Q: What does DFT-r2SCAN give for orthorhombic NaSr2Ca2B3N6 [Fmmm]?
A: The electron effective mass m* is 0.40 mₑ.

Task: estimate the SevenNet-l3i5 (machine-learned potential) result for VIrRhCo [Pmmm].
Answer: volume per atom 13.1 A^3/atom

Q: What does DFT-HSE06 give for tetragonal ZnAc2O4 [I4/mmm]?
A: The calculated minimum direct band gap is 4.378 eV.

Q: What does EV93 give for trigonal Pt5Se6Te4 [P-3m1]?
A: The calculated electronic band gap is 0.00 eV.

Q: What does DFT-r2SCAN give for monoclinic MoNbAs3 [C2/m] (-1.6% biaxial strain in the (100) plane)?
A: The longest Mo–neighbour distance in the first coordination sphere is 2.620 Å and the εzz (z normal to the (100) plane) is 0.703 %.

Q: What does DFT-HSE06 give for Ba2FeTaO6 [P4/mmm] (on the lattice of Sr2FeTaO6)?
A: The magnetic moment per atom is 0.50 μB per atom.

Task: estimate the DFT-HSE06 result for orthorhombic BeHg3STe3 [Amm2].
Answer: electron effective mass m* 0.06 mₑ

Task: estimate the HSEsol result for triclinic Cd5S2Se2Te [P1] (Cm order with 58% unlike pairs) (remark: doubtful: it includes the strain energy of another functional's geometry).
Answer: energy relative to the ordered C2/m structure 0.209 meV/atom

Q: What does r2SCAN+D3(BJ) give for monoclinic VTiNbS6 [Cm]?
A: The electronic DOS in a window of about ±0.2 eV centered on the Fermi energy is 0.192 states/eV per atom, the DOS spin polarization near EF is 59.86 % and the maximum atom-resolved spin moment is 1.242 μB.

Q: What does PET-OMat-S (machine-learned potential) give for cubic CoCuSb [F-43m]?
A: The lowest optical phonon frequency at Γ (imaginary shown as negative) is 151.1 cm⁻¹.

Q: What does DFT-r2SCAN give for tetragonal AgCu3Zn4 [P4/mmm] (-0.75% uniaxial strain along [001])?
A: The volume per atom is 13.2 A^3/atom.

Q: What does DFT-HSE06 give for monoclinic TiSn2S4Se2 [C2/m]?
A: The calculated electronic band gap is 0.80 eV.

Q: What does PET-OMat-S (machine-learned potential) give for orthorhombic YCoGeSi [Cmcm]?
A: The lowest optical phonon frequency at Γ (imaginary shown as negative) is 50.22 cm⁻¹.

Q: What does HSE12s give for trigonal ZrTaNb [P3m1] (-3.6% biaxial strain in the (0001) plane)?
A: The calculated electronic band gap is 0.00 eV.

Q: What does DFT-r2SCAN give for CdGa2PbAs4 [I-42m]?
A: The volume per atom is 26.2 A^3/atom.

Q: What does DFT-r2SCAN give for Zr3Pd2Si3 [Cmcm] (on the lattice of Zr3Co2Si3)?
A: The electronic DOS in a window of about ±0.4 eV centered on the Fermi energy is 0.367 states/eV per atom.

Q: What does SevenNet-0 (machine-learned potential) give for cubic VNi [Pm-3m]?
A: The heat of formation is -0.04 eV per atom.

Task: estimate the MACE-MPA-0 (machine-learned potential) result for trigonal Ru5Ni2Ge4 [P3m1].
Answer: B0 216 GPa

Q: What does DFT-r2SCAN give for Ru3AlCo3 [R3m] (-3.6% uniaxial strain along [0001], other dimensions held) (remark: not the ground state)?
A: The calculated electronic band gap is 0.00 eV.

Q: What does DFT-PBEsol give for WMoAuAl5 [Pmm2]?
A: The calculated electronic band gap is 0.00 eV.

Q: What does PET-MAD-S 1.6 (machine-learned potential) give for CdO [Fm-3m] (+2% biaxial strain in the (001) plane)?
A: The volume per atom is 13.3 A^3/atom.
When unstrained CdO (Fm-3m) is measured, the volume is 12.94 Å³/atom (diffraction).

Q: What does DFT-HSE06 give for tetragonal Sc5Zn4Al [P4/mmm]?
A: The B0 is 79 GPa.

Q: What does MACE-MPA-0 (machine-learned potential) give for tetragonal NiCo3 [P4/mmm]?
A: The lowest optical phonon frequency at Γ (imaginary shown as negative) is 119.9 cm⁻¹.

Task: estimate the r2SCAN+rVV10 result for Al8Ge [I4/mmm].
Answer: heat of formation 0.06 eV per atom